Computed values

gallium selenide (GaSe) in F-43m, cubic by r2SCAN+D3(BJ) → cell volume per atom 28.0 Å^3/atom [measured: GaSe (P63/mmc): volume 24.13 Å³/atom (diffraction)]
Gd2MoO6 in I-42m, tetragonal by r²SCAN → average electron effective mass 2.78 m₀